Calculated properties

Within harmonic phonons (r2SCAN+U, with PBEsol+U's Born charges), NiO (Fm-3m) is found to have a lowest q = 0 optical phonon wavenumber at the r2SCAN+U level (negative for an unstable mode) of 380 cm-1, an ω_max(Γ) (r2SCAN+U, no LO-TO splitting) of 395 cm-1, a min ω_ph(q) over cell-doubling q (r2SCAN+U, < 0 if imaginary) of 182 cm-1, a lowest phonon frequency ω_min in r2SCAN+U (negative if imaginary, otherwise set to 0) of 0 cm-1, a maximum phonon frequency (r2SCAN+U) of 577 cm-1 and an average phonon frequency (r2SCAN+U) of 325 cm-1. Experimentally, it has a highest zone-centre phonon of 399 cm⁻¹ (at room temperature, by infrared reflectivity, on a single crystal).
Fe2VAl (Fm-3m) was studied in r²SCAN, where its static dielectric constant equals 72.1.